Computed values

In the lab, InGaZnO4 (R-3m) shows an electron mass of 0.2 m_e (Seebeck coefficient against carrier density). With DFT (r2SCAN), we obtain for indium gallium zinc oxide in R3m an electron effective mass of 0.21 m_0.
Calculations on a nanosheet of NbBiS$_2$Se$_2$ (+1.5% equibiaxial in-plane strain) with DFT (PBEsol) yield a nearest-neighbor distance averaged over all atoms of 2.521 Å, a thickness excluding van der Waals radii of 3.094 Å, a shortest center-to-vertex distance in the Se coordination polyhedron of 2.692 Å and a longest Se–X distance (X = first-shell neighbor) of 2.841 Å.
With SevenNet-l3i5 (machine-learned potential), we obtain for H$_2$TaNbS$_6$ in R3 (remark: doubtful: it includes the strain energy of another functional's geometry) a ΔE$_f$ of -0.39 eV/atom.
Calculations on NbWTiC$_2$ in R3m with PET-OMat-S (machine-learned potential) yield a ΔE$_f$ of -0.50 eV/atom.
With DFT (r2SCAN), we obtain for ZrHf$_3$O$_8$ in P$\bar{4}$2m (under biaxial strain of -1.5% in the (001) plane) an orientationally averaged effective hole mass (harmonic average) of 1.267 m_0 and a mean in-plane stress (negative in compression) of -9.418 GPa.
With DFT (PBEsol), we obtain for Sr2HfPbO6 in Fm-3m (at 1.5 GPa) an electron effective mass of 0.32 m_0.
With rev-vdW-DF2, we obtain for ReTiS$_3$Se in P3m1 a mean density of states in a window of roughly ±0.2 eV centred on E$_F$ of 0.648 states/eV per atom.
Calculations on In$_4$AgNi in I422 (under biaxial strain of -0.5% in the (001) plane) with DFT (r2SCAN) yield a mean density of states in a window of roughly ±0.2 eV centred on E$_F$ of 0.445 states/eV per atom, an E$_{strain}$ of 0.507 meV atom⁻¹ and a mean in-plane stress (negative in compression) of -0.695 GPa.
Calculations on AgCuN in P-6m2 with PBE+D2 (remark: doubtful: it includes the strain energy of another functional's geometry) yield a ΔE (vs. P63/mmc phase) of -169.2 meV atom⁻¹.
Calculations on Ga2AlAs3 in Imm2 (+1.6% uniaxial strain along [010], other dimensions held) with DFT (PBE) yield a calculated band gap of 0.53 eV.
Calculations on MnCs$_2$Te$_2$ in Ibam (-3% uniaxial deformation along [010]) with DFT (PBEsol) yield a net spin moment of 1.00 μ_B/atom.
With DFT (PBEsol), we obtain for SnSi$_4$C$_5$ in I$\bar{4}$m2 (ε$_{biax}$ = +3% in the (100) plane, all other strains zero) a calculated band gap of 0.83 eV.
Calculations on In3GaSe3S in P3m1 (-1.6% biaxial strain in the (0001) plane) with HSE06@PBE yield a calculated band gap of 1.39 eV.
Calculations on a nanosheet of WSSe (uniaxial strain of -0.75% parallel to the shortest primitive vector) with DFT (r2SCAN) (remark: doubtful) yield an EA of 3.27 eV.
Calculations on InSc3O6 in Cm with vdW-DF2 yield an electron effective mass of 0.56 m_0.
Calculations on NiSi2 in Fm-3m (-1.2% uniaxial strain along [001]) with GFN1-xTB (tight binding) yield a softest optical mode frequency at q = 0 (negative if unstable) of 171.8 cm^-1.
With LDA (VWN), we obtain for CuNa$_2$Cl$_3$ in P$\bar{3}$m1 (under an applied pressure of 6 GPa) a calculated smallest direct gap of 2.133 eV.
Calculations on VCo2NiSi2 in Pmc21 with DFT (PBEsol) yield a mean density of states in a window of roughly ±0.4 eV centred on E$_F$ of 0.960 states/eV per atom, a spin polarization near the Fermi level of 14.41 % and a maximum site-projected spin moment of 0.741 μ_B.
Calculations on tetragonal perovskite monostrontium ruthenate in I4/mcm with SevenNet-l3i5 (machine-learned potential) yield a ΔE$_f$ of -1.76 eV/atom.
Calculations on MgHfTa2O8 in C2 (-0.5% uniaxial strain along [001]) with DFT (PBE) yield a lattice parameter a of 6.801 Å, a unit-cell edge length b of 10.82 Å, a c-axis lattice parameter of 4.918 Å, a density of 8.528 g/cm³, a nearest-neighbor distance averaged over all atoms of 1.951 Å and a shortest center-to-vertex distance in the Mg coordination polyhedron of 2.099 Å.
With DFT (LDA), we obtain for CdCaO$_2$ in P4/mmm (ε$_{biax}$ = +3.6% in the (001) plane, all other strains zero) an E$_{strain}$ of 29.86 meV atom⁻¹ and a mean in-plane stress (negative in compression) of 9.613 GPa.
With MACE-MPA-0 (machine-learned potential), we obtain for SnMoSe$_4$ in Imma a bulk modulus B of 26 GPa.
Calculations on Ta$_2$ZrC$_3$ in P2/m with DFT (PBEsol) yield a V/N of 11.4 Å³/atom.
With GW (G0W0@LDA), we obtain for cubic potassium metaniobate (under biaxial strain of -2% in the (001) plane) a calculated smallest direct gap of 3.384 eV.